Simulation summary

- ordered In0.5Ga0.5Te0.5Se0.5 (P2/m), at 2 gigapascals: DFT (r2SCAN) mean atomic volume 25 A^3/atom
- NiCoSi4 (P4/mmm), -2.4% [100] uniaxial strain: DFT-PBEsol unit cell dimension c 5.419 Å, theoretical density 5.083 g/cm³, avg. NN distance rNN 2.291 Å, minimum first-shell distance around Co 2.280 Å, first-shell Co bond distance (max.) 2.297 Å, average lateral strain 0.754 %
- Pb3Sn2TiO9 (Pm), +1.6% biaxial strain in the (001) plane: SCAN hole conductivity effective mass (directional harmonic mean) 0.782 mₑ
- Zn2SnGeO6 (R3), +2.4% biaxial strain in the (0001) plane: DFT (LDA) (remark: doubtful) strain energy per atom 14.79 meV/atom
- MnNa2SiO4 (Pmn21): PBE+U mean atomic volume 14 A^3/atom
- AlBiO3 (R3m), at 7.5 gigapascals: PBEsol+D3(BJ) hole conductivity effective mass (directional harmonic mean) 1.388 mₑ
- PtLa2O4 (I4/mmm), constrained to the La2NiO4 lattice: DFT-PBE DOS near EF (about ±0.2 eV) 0.146 states/eV per atom
- ordered Mg0.5Cd0.5S (P3m1), at 4 gigapascals: hybrid DFT (HSE06) computed band gap Eg 3.4 eV
- W3MoS8 (Pmm2), +0.8% biaxial strain in the (010) plane: GFN1-xTB (tight binding) CBM effective mass 0.76 mₑ
- GeSb2STe3, sheet: LAK computed minimum direct energy gap 0.522 eV
- NaNbN2 (R-3m): DFT (r2SCAN) CBM effective mass 0.63 mₑ
- CaCl2-type CaBr2 (Pnnm), (100) plane strained biaxially by +1.2%: vdW-DF-cx CBM effective mass 0.80 mₑ
- CrFeSi2 (P21), +3% [100] uniaxial strain: DFT-PBEsol lattice parameter along the a axis 4.628 Å, unit-cell parameter b 4.416 Å, unit cell dimension c 4.449 Å, theoretical density 5.991 g/cm³, avg. NN distance rNN 2.282 Å, minimum first-shell distance around Si 2.234 Å
- CuSc2S3Se (P-6m2), +1.5% [11-20] uniaxial strain: PBE+D3(BJ) magnetic moment 0.1 μB/atom
- LaTe2I2, sheet, on the lattice of HfTe2I2: HSE06@PBE computed minimum direct energy gap 1.055 eV
- TiSi3O8 (Cmmm): DFT-PBEsol mean atomic volume 8 A^3/atom
- Fe2RuBiO6 (R3), +3% equibiaxial strain in (0001), other strain components zero: DFT-PBE DOS near EF (about ±0.2 eV) 0.518 states/eV per atom, spin polarisation near the Fermi level -56.89 %, maximum local spin moment 3.650 μB
- trigonal Te (P3221), +1.2% [0001] uniaxial strain: PBE+D3(BJ) lattice parameter along the a axis 4.290 Å, unit cell dimension c 6.045 Å, theoretical density 6.599 g/cm³, avg. NN distance rNN 2.918 Å, minimum first-shell distance around Te 2.918 Å, first-shell Te bond distance (max.) 2.918 Å; vs measured: unstrained Te (hexagonal chains, P3121): density 6.25 g/cm³ (298 K); unstrained Te (α (γSe type), P3121): a = 4.457, c = 5.926 Å (298 K)
- MnCuF5 (P21/c): DFT (r2SCAN) magnetic moment 0.0 μB/atom
- ordered Ba0.5Ca0.5HgO2 (P4/mmm): MACE-MPA-0 (machine-learned potential) E_form -1.5 eV atom⁻¹
- ordered Ba0.5Ca0.5ZrO3 (Imm2): DFT-PBE computed minimum direct energy gap 3.715 eV
- Ga5Tl4Mn2Y3 (Immm): DFT-PBE lattice parameter along the a axis 4.539 Å, unit-cell parameter b 9.898 Å, unit cell dimension c 13.36 Å
- LiOH (P4/nmm), -1.6% [110] uniaxial strain: PBE+D3(BJ) (remark: without LO-TO splitting) highest phonon wavenumber at q = 0 (without LO–TO splitting) 3785 cm^-1; vs measured: unstrained LiOH (P4/nmm): highest zone-centre phonon 3678 cm⁻¹ (powder, infrared absorption)
- InScYN3 (Imm2), constrained to the YScGaN3 lattice: optB88-vdW computed minimum direct energy gap 1.704 eV